crystal; symmetry; system; method; remark; result; measured
ScGe2SbTe5; #156; Ga replacing Ge (site 2 of 2), 1 in 8; rev-vdW-DF2; -; substitution energy -0.08 eV; -
ordered W0.5Mo0.5N; #156; Nb replacing W (site 2 of 2), 1 in 8; PBE+rVV10L; doubtful: it includes the strain energy of another functional's geometry; substitution energy -1.71 eV; -
NbN; -; (10-10) film, about 8 Å thick, with Zr for the outermost Nb; GGA-PBE; -; density of states within about 0.2 eV of the Fermi level 0.414 states/eV per atom; -
In5P3As2; R3m; -; PET-MAD-S 1.6+D3(BJ) (machine-learned potential); without LO-TO splitting; top optical phonon 334 cm⁻¹; -
Nb2GeS(010) surface; #44; 6.9 Å film; GGA-PBE; -; calculated band gap 0.00 eV; -
Zr2O2TeS; #4; -; MACE-MPA-0 (machine-learned potential); -; volume 16.8 Å³ per atom; -
PdSe2; Pa-3; -; LAK; -; density of states within about 0.4 eV of the Fermi level 0.573 states/eV per atom; -
MnP-type MoAs(001) surface; #62; 9.6 Å film; GGA-PBEsol; -; density of states within about 0.2 eV of the Fermi level 0.844 states/eV per atom; -
hexagonal BaCl2(10-10) surface; -; 13.8 Å film; GGA-PBEsol; -; "mean distance to the nearest neighbour 3.035 Å; distance between the film's outermost nuclei 12.47 Å; shortest distance between two atoms 2.931 Å"; -
ordered W0.5Mo0.5Ge0.5Si1.5(010) surface; #38; 4.6 Å film; PW91; -; density of states within about 0.2 eV of the Fermi level 0.664 states/eV per atom; -
TeSe5; #5; -; GGA-PBEsol; -; volume 25.2 Å³ per atom; -
ordered Ga0.25Al0.75N(11-20) surface; #156; 7.8 Å film; PBE+D4; -; electron affinity 3.22 eV; -
BaSi2; -; (11-20) thin film, about 10 Å thick, with Y for the outermost Ba; rev-vdW-DF2; -; work function 4.54 eV; -
SbSeI; #62; S replacing I, 1 in 8; PBE+D3(BJ); -; "lattice constant a 8.626 Å; lattice constant b 4.064 Å; lattice constant c 10.37 Å; mean distance from the doped site to its 2 nearest neighbours 2.572 Å; change in volume per atom -1.349 %"; -
Mg2PCl(11-20) surface; #187; 4.5 Å film; DFT-LDA; -; calculated band gap 1.74 eV; -
CuAl5; #65; Au replacing Cu, 1 in 6; GGA-PBEsol; -; "lattice constant a 3.930 Å; lattice constant b 11.71 Å; lattice constant c 4.012 Å; mean distance from the doped site to its 12 nearest neighbours 2.811 Å; change in volume per atom 1.004 %"; -
zinc-blende SiGe; F-43m; P substituting for Si, 1 in 16; rev-vdW-DF2; doubtful: it includes the strain energy of another functional's geometry; substitution energy 0.57 eV; -
TiSi3C4(11-20) surface; #156; 4.7 Å film; GGA-PBE; -; surface energy 2.35 J/m²; -
MgCd2Se2S; #4; -; DFT-LDA; -; volume 25.7 Å³ per atom; -
ordered AlP0.75As0.25(11-20) surface; #160; 3.9 Å film; SevenNet-l3i5 (machine-learned potential); -; surface energy 0.70 J/m²; -
AuCu3-type YSn3; Pm-3m; (111) surface, 8.0 Å film; r2SCAN meta-GGA; -; work function 4.06 eV; -
ordered Mg0.4Cd0.4Hg0.2Te; #160; Sb replacing Cd (site 1 of 2), 25% Sb; GGA-PBEsol; -; "mean distance from the doped site to its 4 nearest neighbours 3.066 Å; change in volume per atom 0.035 %"; -
monoclinic ZrO2(010) surface; -; 7.9 Å film; GGA-PBE; -; electron affinity 1.67 eV; ZrO2 (phase not stated): electron affinity 2.07 eV
NaLi2Rh3O6; #12; -; GGA-PBE; -; "transverse speed of sound in a polycrystal 3.010 km/s; elastic Debye temperature 461.2 K"; -
Pd2Ni2AuIn5; #6; -; GGA-PBE; doubtful: it includes the strain energy of another functional's geometry; energy of formation -0.22 eV per atom; -
YSb; -; (001) thin film, about 9 Å thick, with Sc for the outermost Y; GGA-PBE; -; calculated band gap 0.00 eV; -
CrB-type NiB; -; -; PET-OMat-S (machine-learned potential); -; energy of formation -0.22 eV per atom; formation enthalpy -46 kJ/mol, or -0.2384 eV/atom (quoted from thermochemical reference data)
Ga4Se3S; P3m1; Te substituting for Se (site 2 of 3), 1 in 12; PBE+D3(BJ); -; "lattice constant a 3.747 Å; lattice constant c 15.88 Å; mean distance from the doped site to its 3 nearest neighbours 2.616 Å; change in volume per atom 1.644 %"; -
InGaAs2; P3m1; -; GGA-PBE; doubtful: the cell and its end members may not have kept one structure; energy of mixing from InAs and GaAs in the P63mc structure 28.73 meV/atom; -
CuMnAs; P4/nmm; (100) surface, 3.5 Å film; GGA-PBE; not the ground state; work function 4.13 eV; -
In3AlGa2P3As3(010) surface; #8; 18.3 Å film; HSE06@PBE; -; ionization potential 5.20 eV; -
FePtNi2(110) surface; #47; 8.4 Å film; LDA (VWN); -; "density of states within about 0.2 eV of the Fermi level 1.154 states/eV per atom; spin polarisation near the Fermi level -56.18 %; largest spin moment on one atom 2.925 μB"; -